r²SCAN gives LaRu2Si2 (I4/mmm, tetragonal) a volume of 17.9 Å³/atom.
HSE gives SrGe4O9 (P321) a volume of 12.8 Å³/atom. When SrGe4O9 (P321) is measured, the volume is 12.60 Å³/atom (293 K, diffraction).